First-principles data

[r²SCAN+D4] tetragonal diiron boride (I4/mcm, no. 140): spin moment of Fe = 2.43 μB; vs experiment: ordered moment 1.9 μB (tetragonal CuAl2-type, for Fe)
[r²SCAN+D3] Fe3Al2Si3O12 garnet (remark: D3 may have made this false): spin moment of Fe = 3.53 μB
[optB88-vdW] FeGe(OH)6 (P1, no. 1): spin moment of Fe = 3.42 μB
[OFR2] L10 FePt (P4/mmm): spin moment of Fe = 3.06 μB, spin moment of Pt = 0.00 μB; vs experiment: ordered moment 2.8 μB (for Fe, by neutron diffraction, on a bulk sample)
[vdW-DF2] Tb3Fe5O12 (Ia-3d) (remark: 4f moments left out): spin moment of Fe = 3.56 μB
[BLYP] PbFeO(BO3) (Pnma, no. 62): spin moment of Fe = 3.51 μB
[DFT (PBEsol)] FeTe2O5Br (P21/c, no. 14): spin moment of Fe = 3.58 μB; vs experiment: ordered moment 4.02 μB (single crystal, for Fe, amplitude of incommensurate modulated moment, combined 1.8 K and 5 K data, neutron diffraction)
[HSE06+D3] iron(II) bromide (P-3m1, no. 164) (remark: D3 may have made this false): spin moment of Fe = 3.62 μB; vs experiment: ordered moment 4.4 μB (hexagonal, for Fe, neutron diffraction)
[vdW-DF3-opt2] Fe2VSn (Fm-3m, no. 225): spin moment of Fe = 1.32 μB, spin moment of V = 0.00 μB
[PBE+U] marcasite-type iron diselenide: spin moment of Fe = 3.43 μB
[DFT-LDA] inverse spinel iron orthotitanate (Imma, no. 74): spin moment of Fe = 2.88 μB; vs experiment: Fe2TiO4 (phase not stated): ordered moment 4.2 μB (for Fe, 4.2 K)
[vdW-DF2] orthoferrite SmFeO3 (Pnma, no. 62) (remark: 4f moments left out): spin moment of Fe = 3.55 μB; vs experiment: ordered moment 3.692 μB (single crystal, for Fe, single-crystal neutron diffraction at 300 K)
[PBE+U] NaFeO2 (Pna21): spin moment of Fe = 3.59 μB; vs experiment: ordered moment 4.2 μB (β, for Fe, 290 K)
[r2SCAN meta-GGA] B20 iron germanide (P213, no. 198): spin moment of Fe = 2.26 μB; vs experiment: ordered moment 1 μB (for Fe)
[RPBE] inverse Heusler Fe2CoGa: spin moment of Fe = 2.62 μB, spin moment of Co = 1.26 μB
[vdW-DF2] D03 triiron aluminide: spin moment of Fe = 2.40 μB; vs experiment: ordered moment 1.5 μB (for Fe)
[r²SCAN0] Ca3Fe2Si3O12 garnet: spin moment of Fe = 4.17 μB
[PBE+D3] potassium ferrite (Pbca, no. 61): spin moment of Fe = 3.18 μB; vs experiment: ordered moment 3.91 μB (for Fe, neutron powder diffraction)
[vdW-DF2] spinel cadmium ferrite (Fd-3m, no. 227): spin moment of Fe = 3.61 μB
[MS2] schafarzikite (FeSb2O4): spin moment of Fe = 0.00 μB; vs experiment: ordered moment 3.8 μB (for Fe, roughly, at 4.2 K, by neutron diffraction, on a powder)
[PBE0] chalcopyrite AgFeSe2: spin moment of Fe = 3.74 μB
[optB86b-vdW] hedenbergite (CaFeSi2O6): spin moment of Fe = 3.40 μB
[r²SCAN+D3] Ca2Fe2O5 (Pnma): spin moment of Fe = 3.73 μB; vs experiment: ordered moment 4.5 μB (for Fe, 4.2 K)
[LAK] tetragonal iron(II) telluride: spin moment of Fe = 3.26 μB; vs experiment: ordered moment 2 μB (for Fe)